Computed values

crystal, space group, system, theory, remark, result, experiment
δ-WN, P-6m2, "B substitutional on N, 12.5% B doping", r2SCAN, -, electronic DOS in a window of about ±0.4 eV centered on the Fermi energy 0.436 states/eV per atom, -
FeCo2Pd2, Cm, -, PBEsol, -, electronic DOS in a window of about ±0.4 eV centered on the Fermi energy 1.126 states/eV per atom; spin polarization near the Fermi level -64.07 %; largest local spin magnetic moment μ_spin 2.738 μ_B, -
Hf6Ir5Rh, P-1, "neutral Ir-on-Hf antisite defect (site 1 of 3), cell size N_atoms = 24", AM05, -, electronic DOS in a window of about ±0.4 eV centered on the Fermi energy 0.521 states/eV per atom, -
Ta3W2N5, P-6m2, -, OFR2, -, electronic DOS in a window of about ±0.4 eV centered on the Fermi energy 0.366 states/eV per atom, -
La2Pt4AlSi3, C222, -, BEEF-vdW, -, electronic DOS in a window of about ±0.4 eV centered on the Fermi energy 0.560 states/eV per atom, -
6R-TaSe2, -, "As substitutional on Se (site 1 of 4), 1 of 16 replaced", r2SCAN, "doubtful: the cells may differ in a second way, such as a distortion that only some of them made, so their differences needn't come from the stated change", electronic DOS in a window of about ±0.4 eV centered on the Fermi energy 0.494 states/eV per atom, -
Hf6In2N, P-3m1, -, r2SCAN, -, electronic DOS in a window of about ±0.4 eV centered on the Fermi energy 0.771 states/eV per atom, -
Ba5LaO6, C2/m, "neutral O vacancy (site 2 of 2), cell size N_atoms = 36", r2SCAN, -, electronic DOS in a window of about ±0.4 eV centered on the Fermi energy 0.274 states/eV per atom, -
Ta3NbMo4, P4/mmm, "Ti substituting for Nb, 1 in 4", PBEsol, -, electronic DOS in a window of about ±0.4 eV centered on the Fermi energy 0.753 states/eV per atom, -
Pt2CuAl, P4/mmm, "Ni substitutional on Al, 1 of 8 replaced", r2SCAN+rVV10, -, electronic DOS in a window of about ±0.4 eV centered on the Fermi energy 0.348 states/eV per atom, -
IrNiSe4, C2/m, "Cl substitutional on Se (next to 2 Ir and 1 Ni), 1 of 24 replaced", r2SCAN+D3(BJ), -, electronic DOS in a window of about ±0.4 eV centered on the Fermi energy 0.396 states/eV per atom, -
Sc3ZrO, Cm, "neutral Zr vacancy (13-fold site), cell size N_atoms = 30", HSEsol, -, electronic DOS in a window of about ±0.4 eV centered on the Fermi energy 0.735 states/eV per atom, -
Ni2SnSb, Pmmn, "Cd substitutional on Sb, 1 of 8 replaced", HSE06, -, electronic DOS in a window of about ±0.4 eV centered on the Fermi energy 0.364 states/eV per atom, -
Fe, Fm-3m, -, r2SCAN, -, electronic DOS in a window of about ±0.4 eV centered on the Fermi energy 1.617 states/eV per atom; Hill shear modulus 186.7 GPa; isotropic Young's modulus in the Voigt–Reuss–Hill (VRH) scheme 467.8 GPa; elastic constant C11 461.1 GPa; elastic constant C12 243.1 GPa; elastic constant C44 267.6 GPa, "Fe (Im-3m): Young's modulus = 205 GPa (polycrystal, mean of compiled measurements); Fe (α bcc, Im-3m): shear modulus = 82 GPa"
L12 TiAl3, Pm-3m, "Ta substituting for Ti, 1 in 8", HISS, -, electronic DOS in a window of about ±0.4 eV centered on the Fermi energy 0.425 states/eV per atom, -
G-phase MnAl12, -, -, LDA, -, electronic DOS in a window of about ±0.4 eV centered on the Fermi energy 0.306 states/eV per atom, -
CaPd4Al6, P-6m2, "neutral Al vacancy (11-fold site), cell size N_atoms = 33", BEEF-vdW, -, electronic DOS in a window of about ±0.4 eV centered on the Fermi energy 0.381 states/eV per atom, -
ZrPd3Ge3Si, Pm, "neutral Ge vacancy (next to 4 Ge, 5 Pd and 1 Zr), 32-atom cell", r2SCAN, -, electronic DOS in a window of about ±0.4 eV centered on the Fermi energy 0.483 states/eV per atom, -
MgRh4ZnGa2, P4/mmm, -, r2SCAN, -, electronic DOS in a window of about ±0.4 eV centered on the Fermi energy 0.285 states/eV per atom, -
HfCrAl6, P4/mmm, "neutral Cr-on-Hf antisite defect, cell size N_atoms = 32", HSE06, -, electronic DOS in a window of about ±0.4 eV centered on the Fermi energy 0.284 states/eV per atom; spin polarization near the Fermi level -13.88 %; total magnetization of the cell 12.83 μ_B; largest local spin magnetic moment μ_spin 3.389 μ_B, -
Ta3Nb3W2C4, P3m1, "Zr substitutional on Ta (site 2 of 3), 1 of 12 replaced", HISS, -, electronic DOS in a window of about ±0.4 eV centered on the Fermi energy 0.263 states/eV per atom, -
InGa5N5Sb, P3m1, "neutral F interstitial, 36-atom cell", r2SCAN+SOC, -, electronic DOS in a window of about ±0.4 eV centered on the Fermi energy 0.087 states/eV per atom, -
awaruite (Ni3Fe), -, "Hf substitutional on Fe, 1 of 8 replaced", TM, -, electronic DOS in a window of about ±0.4 eV centered on the Fermi energy 0.745 states/eV per atom; spin polarization near the Fermi level -54.88 %; total magnetization of the cell 34.89 μ_B; largest local spin magnetic moment μ_spin 3.008 μ_B, -
LaYNi4Ga2, P-6m2, "Cu substitutional on Ni (next to 3 Ga, 1 La, 3 Ni and 3 Y), 1 of 16 replaced", HSE06, -, electronic DOS in a window of about ±0.4 eV centered on the Fermi energy 0.443 states/eV per atom, -